Computed values

cubic strontium copper tellurate [Fm-3m, no. 225] by MACE-MPA-0 (machine-learned potential) → shear modulus (Hill average) 45.30 GPa, Young's modulus (Hill average) 120.3 GPa, Poisson's ratio (Hill average) 0.327, longitudinal speed of sound in a polycrystal 5.468 km/s, transverse speed of sound in a polycrystal 2.771 km/s, elastic Debye temperature 393.1 K [measured: Sr2CuTeO6 (I4/m): Debye temperature 381 K (polycrystal, calorimetric, T^3 term of the heat capacity below 10 K)]
monoclinic indium scandium oxide (InScO<sub>3</sub>) [C2/m, no. 12] by SevenNet-0+D3(BJ) (machine-learned potential) → shear modulus (Hill average) 35.04 GPa, Young's modulus (Hill average) 96.85 GPa, Poisson's ratio (Hill average) 0.382, longitudinal speed of sound in a polycrystal 5.834 km/s, transverse speed of sound in a polycrystal 2.548 km/s, elastic Debye temperature 366.4 K
cubic nickel palladium silicide (NiPdSi) [F-43m, no. 216], with the lattice vectors of PtPdSi by PET-OMat-S (machine-learned potential) → shear modulus (Hill average) 23.30 GPa, Young's modulus (Hill average) 64.44 GPa, elastic constant C11 110.8 GPa, elastic constant C12 82.33 GPa, elastic constant C44 32.43 GPa, Poisson's ratio (Hill average) 0.383
trigonal Ni-Ru compound NiRu<sub>2</sub> [P-3m1, no. 164] by SevenNet-0 (machine-learned potential) → shear modulus (Hill average) 35.27 GPa, Young's modulus (Hill average) 101.7 GPa, elastic constant C11 436.0 GPa, elastic constant C12 372.3 GPa, elastic constant C13 179.4 GPa, elastic constant C33 364.2 GPa
orthorhombic Ge1 Hf1 Si1 [Fdd2, no. 43] by PET-MAD-S 1.6 (machine-learned potential) → shear modulus (Hill average) 82.82 GPa, Young's modulus (Hill average) 201.1 GPa, Poisson's ratio (Hill average) 0.214, longitudinal speed of sound in a polycrystal 4.984 km/s, transverse speed of sound in a polycrystal 3.005 km/s, elastic Debye temperature 385.8 K
orthorhombic Nb-Ta-Ru-Co compound NbTaRuCo<sub>5</sub> [Pmm2, no. 25] by MACE-MPA-0 (machine-learned potential) → shear modulus (Hill average) 105.2 GPa, Young's modulus (Hill average) 275.6 GPa, Poisson's ratio (Hill average) 0.309, longitudinal speed of sound in a polycrystal 5.888 km/s, transverse speed of sound in a polycrystal 3.095 km/s, elastic Debye temperature 442.2 K
rock-salt germanium(II) sulfide by PBE → shear modulus (Hill average) 49.34 GPa, Young's modulus (Hill average) 117.6 GPa, elastic constant C11 170.3 GPa, elastic constant C12 10.24 GPa, elastic constant C44 35.31 GPa, Poisson's ratio (Hill average) 0.192
hexagonal Ba-Sr-Mg compound BaSrMg<sub>4</sub> [P6<sub>3</sub>mc, no. 186] by PET-OMat-S (machine-learned potential) → shear modulus (Hill average) 8.43 GPa, Young's modulus (Hill average) 22.51 GPa, elastic constant C11 34.69 GPa, elastic constant C12 20.08 GPa, elastic constant C13 13.68 GPa, elastic constant C33 39.73 GPa
delafossite AgTaN<sub>2</sub> by MACE-MPA-0+D3(BJ) (machine-learned potential) → shear modulus (Hill average) 67.04 GPa, Young's modulus (Hill average) 178.3 GPa, elastic constant C11 322.2 GPa, elastic constant C12 122.8 GPa, elastic constant C13 92.99 GPa, elastic constant C33 315.0 GPa
tetragonal C2 Cr6 Ge1 Zn1 [P4/mmm, no. 123] by MACE-MPA-0 (machine-learned potential) → shear modulus (Hill average) 70.85 GPa, Young's modulus (Hill average) 187.9 GPa, elastic constant C11 337.1 GPa, elastic constant C12 101.5 GPa, elastic constant C13 101.7 GPa, elastic constant C33 337.2 GPa
cubic dipotassium telluride [Fm-3m, no. 225] by PET-MAD-S 1.6 (machine-learned potential) → shear modulus (Hill average) 6.94 GPa, Young's modulus (Hill average) 17.86 GPa, elastic constant C11 24.46 GPa, elastic constant C12 8.71 GPa, elastic constant C44 6.38 GPa
rhombohedral C1 Hf5 O4 [R-3m, no. 166] by MACE-MPA-0 (machine-learned potential) → shear modulus (Hill average) 87.33 GPa, Young's modulus (Hill average) 234.9 GPa, elastic constant C11 390.7 GPa, elastic constant C12 205.1 GPa, elastic constant C13 194.6 GPa, elastic constant C33 317.0 GPa
trigonal Cl1 Ge2 Sc3 [P-3m1, no. 164] by PET-OMAD-S (machine-learned potential) → shear modulus (Hill average) 24.51 GPa, Young's modulus (Hill average) 62.88 GPa, elastic constant C11 81.38 GPa, elastic constant C12 39.33 GPa, elastic constant C13 28.47 GPa, elastic constant C33 79.34 GPa
tetragonal potassium bismuth hafnium oxide (KBiHf<sub>2</sub>O<sub>6</sub>) [P4/mmm, no. 123] by SevenNet-0 (machine-learned potential) → shear modulus (Hill average) 78.17 GPa, Young's modulus (Hill average) 202.6 GPa, elastic constant C11 291.2 GPa, elastic constant C12 87.75 GPa, elastic constant C13 102.7 GPa, elastic constant C33 324.3 GPa
wurtzite boron nitride by PET-MAD-S 1.6+D3(BJ) (machine-learned potential) → shear modulus (Hill average) 381.1 GPa, Young's modulus (Hill average) 850.4 GPa, elastic constant C11 926.3 GPa, elastic constant C12 128.3 GPa, elastic constant C13 43.10 GPa, elastic constant C33 1039 GPa [measured: BN (cubic, F-43m): shear modulus 409 GPa; BN (hexagonal, P63/mmc): Young's modulus 84 GPa (ceramic)]
rhombohedral indium trifluoride [R-3c, no. 167] by optB88-vdW → shear modulus (Hill average) 22.94 GPa, Young's modulus (Hill average) 60.28 GPa, elastic constant C11 79.71 GPa, elastic constant C12 30.97 GPa, elastic constant C13 46.38 GPa
monoclinic Sb1 Sc3 Se1 Te5 [Cm, no. 8] by PET-OMAD-S (machine-learned potential) → shear modulus (Hill average) 18.45 GPa, Young's modulus (Hill average) 44.68 GPa, Poisson's ratio (Hill average) 0.211, longitudinal speed of sound in a polycrystal 2.988 km/s, transverse speed of sound in a polycrystal 1.809 km/s, elastic Debye temperature 194.5 K
L12 Pt<sub>3</sub>Fe [Pm-3m, no. 221] by EAM (force field) (remark: not the ground state) → shear modulus (Hill average) 78.42 GPa, Young's modulus (Hill average) 214.9 GPa, elastic constant C11 346.4 GPa, elastic constant C12 239.4 GPa, elastic constant C44 101.3 GPa
rhombohedral indium aluminum oxide (InAlO<sub>3</sub>) [R3m, no. 160], with the lattice vectors of GaAlO<sub>3</sub> by PBEsol → shear modulus (Hill average) 93.41 GPa, Young's modulus (Hill average) 256.3 GPa, elastic constant C11 447.4 GPa, elastic constant C12 320.1 GPa, elastic constant C13 239.4 GPa
zinc-blende cadmium monoxide by PBEsol → shear modulus (Hill average) 15.65 GPa, Young's modulus (Hill average) 44.77 GPa, elastic constant C11 115.7 GPa, elastic constant C12 102.9 GPa, elastic constant C44 28.04 GPa
YBiIn2O6 [P-3m1] by SevenNet-l3i5 (machine-learned potential) → shear modulus (Hill average) 48.62 GPa, Young's modulus (Hill average) 129.8 GPa, elastic constant C11 202.5 GPa, elastic constant C12 115.2 GPa, elastic constant C13 97.24 GPa, elastic constant C33 165.5 GPa
InGa4P3As2 [R3m] by MACE-MPA-0+D3(BJ) (machine-learned potential) → shear modulus (Hill average) 35.58 GPa, Young's modulus (Hill average) 92.41 GPa, elastic constant C11 132.2 GPa, elastic constant C12 51.34 GPa, elastic constant C13 43.85 GPa, elastic constant C33 145.2 GPa
monoclinic yttrium lutetium tantalum oxide (YLuTa<sub>2</sub>O<sub>8</sub>) [C2, no. 5] by MACE-MPA-0 (machine-learned potential) → shear modulus (Hill average) 71.06 GPa, Young's modulus (Hill average) 185.3 GPa
trigonal Hf1 S1 Se1 [P3m1, no. 156] by LDA → shear modulus (Hill average) 32.83 GPa, Young's modulus (Hill average) 79.59 GPa, elastic constant C11 142.3 GPa, elastic constant C12 29.29 GPa, elastic constant C13 13.36 GPa